First-principles data

HSE06 hybrid DFT predicts that Rb$_4$ZrSe$_4$ (P4$_2$/nmc, no. 137) has a calculated minimum direct band gap of 3.66 eV.
HSE06 hybrid DFT gives ScV$_3$O$_9$ (P2$_1$/m, no. 11) a calculated minimum direct band gap of 4.17 eV, a mass density of 3.80 g/cm³ and a decomposition energy ΔE$_d$ (compound minus competing phases) of 103 meV atom⁻¹.
r²SCANh predicts that Mg$_2$In$_2$Te$_5$ (P$\bar{3}$m1, no. 164) has a calculated minimum direct band gap of 1.31 eV, a calculated band gap in the presence of spin-orbit coupling of 1.06 eV, a mass density of 5.11 g/cm³ and a decomposition energy ΔE$_d$ (compound minus competing phases) of 33 meV atom⁻¹.
HSE06 hybrid DFT predicts that TaSb$_3$O$_7$ (C222$_1$, no. 20) has a calculated minimum direct band gap of 2.25 eV.
HSE06 hybrid DFT predicts that Cu2CrS4 (P-42m) has a calculated minimum direct band gap of 1.28 eV.
r2SCAN meta-GGA gives BaSiP$_2$ (C2/c, no. 15) a calculated minimum direct band gap of 1.02 eV.
HSE06 hybrid DFT predicts that germania (Ibam, no. 72) has a calculated minimum direct band gap of 5.47 eV. When GeO2 (rutile, P42/mnm) is measured, the band gap is 4.68 eV (10 K, optical absorption).
HSE06 hybrid DFT predicts that copper(II) hexafluorotitanate (P$\bar{1}$, no. 2) has a calculated minimum direct band gap of 4.72 eV, a mass density of 3.29 g/cm³ and a decomposition energy ΔE$_d$ (compound minus competing phases) of -32 meV atom⁻¹.
HSE06 hybrid DFT predicts that CsAg$_3$Se$_2$ (C2/m, no. 12) has a calculated minimum direct band gap of 0.97 eV and a calculated band gap in the presence of spin-orbit coupling of 0.93 eV.
HSE06 hybrid DFT gives Ag$_2$HgGeS$_4$ (Pc, no. 7) a calculated minimum direct band gap of 1.54 eV and a calculated band gap in the presence of spin-orbit coupling of 1.53 eV.
HSE06 hybrid DFT predicts that Yb$_3$B$_5$O$_{12}$ (Pmna, no. 53) has a calculated minimum direct band gap of 4.41 eV.
HSE06 hybrid DFT gives Cu$_2$CdSnTeS$_3$ (Cm, no. 8) a calculated minimum direct band gap of 0.87 eV and a calculated band gap in the presence of spin-orbit coupling of 0.84 eV.
HSE06 hybrid DFT gives wurtz-stannite Cu$_2$HgSiS$_4$ a calculated minimum direct band gap of 1.69 eV, a mass density of 5.14 g/cm³ and a decomposition energy ΔE$_d$ (compound minus competing phases) of -30 meV atom⁻¹. In experiments on it, the density is 5.2271 g/cm³ (orthorhombic, X-ray density).
HSE06 hybrid DFT gives CoHF3 (P21/c) a calculated minimum direct band gap of 5.17 eV.
HSE06 hybrid DFT predicts that Sr$_2$CuFeO$_3$S (P4/nmm, no. 129) has a calculated minimum direct band gap of 2.45 eV.
HSE06 hybrid DFT gives OsGe (P2$_1$3, no. 198) a calculated minimum direct band gap of 0.99 eV.
HSE06 hybrid DFT predicts that Cu$_3$TeS$_3$Cl (R3m, no. 160) has a calculated minimum direct band gap of 1.94 eV and a calculated band gap in the presence of spin-orbit coupling of 1.72 eV.
HSE06 hybrid DFT predicts that TiP2S6 (Fdd2) has a calculated minimum direct band gap of 2.42 eV.
HSE06+D3 predicts that tin(II) sulfide (Pnma, no. 62) has a calculated minimum direct band gap of 1.21 eV, a calculated band gap in the presence of spin-orbit coupling of 0.90 eV, a mass density of 5.43 g/cm³ and a decomposition energy ΔE$_d$ (compound minus competing phases) of -101 meV atom⁻¹. Measurements on SnS (Pnma) find a smallest direct gap of 1.3 eV (orthorhombic), a band gap of 1.1 eV and a density of 5.22 g/cm³ (herzenbergite).
HSE06 hybrid DFT predicts that AgVAs$_2$Se$_6$ (P1, no. 1) has a calculated minimum direct band gap of 1.57 eV.
HSE06 hybrid DFT predicts that Al2SiO5 (Pnnm) has a calculated minimum direct band gap of 6.83 eV. As measured, Al2SiO5 (Pnnm) has a band gap of 9.2 eV (andalusite, 300 K, normal-incidence specular reflectance).
HSE06 hybrid DFT gives BGGS (P1, no. 1) a calculated minimum direct band gap of 3.92 eV and a calculated band gap in the presence of spin-orbit coupling of 3.84 eV. Experiment gives BaGa2GeS6 (trigonal, R3) a band gap of 3.26 eV.
HSE06 hybrid DFT predicts that Al$_3$GeCN$_3$ (Pm, no. 6) has a calculated minimum direct band gap of 4.72 eV, a mass density of 3.97 g/cm³ and a decomposition energy ΔE$_d$ (compound minus competing phases) of 217 meV atom⁻¹.
r2SCAN meta-GGA predicts that NaPrSe$_2$ (R$\bar{3}$m, no. 166) (remark: 4f levels left out) has a calculated minimum direct band gap of 2.82 eV.